KTaO3 [Pm-3m, #221], +2% uniaxial strain along [111], other dimensions held; r²SCAN; mean nearest-neighbor separation: 2.171 Å; minimum first-shell distance around Ta: 2.008 Å; longest Ta–X distance (X = first-shell neighbor): 2.008 Å
CrAg8 [I4/mmm, #139]; SevenNet-l3i5 (machine-learned potential); cell volume per atom: 17.9 A^3/atom
Ta2V5 [I4/mmm, #139]; r²SCAN; cell volume per atom: 14.7 A^3/atom
MoIrNiZn [I-4m2, #119], on the lattice of TaIrNiZn; r²SCAN; direction-averaged ρλ: 23.32 10⁻¹⁶ Ω m²; in-plane ρ0 × λ (⊥ c): 19.97 10⁻¹⁶ Ω m²
AlVO4 [F-43m, #216]; MACE-MPA-0 (machine-learned potential); lowest optical-branch frequency at the BZ center (negative for an imaginary mode): 43.68 cm^-1
Sn3Ge3C2 [R3m, #160]; r²SCAN; formation energy: 0.46 eV atom⁻¹
LuAuF6 [R-3]; r²SCAN (remark: doubtful: it relaxed to a cell whose proportions differ from the given one's by over 8%); lowest optical-branch frequency at the BZ center (negative for an imaginary mode): -237.8 cm^-1
Fr2RbBiH2F4 [I4/mmm, #139]; PBEsol; average electronic part of the relative permittivity: 3.156; directionally averaged long-wavelength refractive index: 1.776; birefringence Δn (ne − no): 0.243
kesterite Cu2CdSnS4; HSE06; computed E_gap: 0.97 eV; vs expt.: Cu2CdSnS4 (I-42m): band gap 1.38 eV
hexagonal close-packed Ca; SCAN+rVV10; cell volume per atom: 43.1 A^3/atom; vs expt.: Ca (Fm-3m): volume 43.63 Å³/atom (299 K, diffraction)
RbZn2BO3Cl2 [R32, #155]; HSE06; computed E_gap: 5.61 eV; vs expt.: optical gap 6.25 eV (UV absorption edge)
Hf4PtPd [P4/mmm, #123]; PET-OMAD-S (machine-learned potential) (remark: without LO-TO splitting); maximum zone-center phonon frequency (no LO-TO splitting): 169 cm^-1
AgCuCdSiSe4 [I-4, #82], +1.2% uniaxial strain along [110]; PBEsol; E_strained − E_unstrained: 0.608 meV atom⁻¹; uniaxial stress (+ tensile, − compressive): 0.696 GPa
wurtzite CdO [P6_3mc, #186]; HSE06; computed Eg (direct): 0.883 eV; vs expt.: CdO (Fm-3m): smallest direct gap 2.28 eV (100 K, thermoreflectance)
GeSi9 [R3m]; PBEsol (remark: without LO-TO splitting); maximum zone-center phonon frequency (no LO-TO splitting): 502 cm^-1
ScHfCu4 [P4/mmm, #123]; PBEsol; lowest optical-branch frequency at the BZ center (negative for an imaginary mode): 91.31 cm^-1; basal-plane ρe-ph at 300 K: 20.80 micro-ohm cm; phonon resistivity ρph parallel to c at T = 300 K: 66.08 micro-ohm cm; electron-phonon coupling strength λ: 0.299; electronic mean free path ℓ at 300 K: 7.664 nm
Rh3P3I4Cl2 [Cm]; M08-HX; computed E_gap: 3.51 eV
LiAgAl2Se4 [I-4]; LDA; Hill shear modulus: 17.43 GPa; VRH-averaged elastic modulus E: 47.11 GPa; elastic modulus C11: 69.23 GPa; elastic modulus C12: 43.36 GPa; elastic modulus C13: 46.37 GPa
Mg3ZnSe3Te [Pm, #6]; PBEsol; directionally averaged hole effective mass (harmonic mean): 0.370 m0; Hill shear modulus: 15.53 GPa; VRH-averaged elastic modulus E: 42.01 GPa; ν (Hill average): 0.353; aggregate compressional wave velocity VP: 4.183 km/s
NaAlZrO4 [I-4]; TM; directionally averaged hole effective mass (harmonic mean): 3.378 m0
Ag2VPO6 [C2/m, #12], at 8 GPa; PBEsol; ε(0): 14.9
CaTlSbBr6 [P312, #149]; r2SCAN+SOC; CBM effective mass: 0.86 m0
Zn2Ge2P2SbAs [P1, #1], +1.6% biaxial strain in the (001) plane; HSE06; lattice parameter a: 5.782 Å; b lattice parameter: 5.805 Å; lattice constant c: 6.816 Å; theoretical density: 4.808 g/cm^3; mean nearest-neighbor separation: 2.410 Å; minimum first-shell distance around Zn: 2.387 Å
ZnCd3C4N8 [R-3m, #166]; r²SCAN; directionally averaged hole effective mass (harmonic mean): 0.737 m0; mixing energy relative to CdCN2 and ZnCN2 in the R-3m structure: 13.77 meV atom⁻¹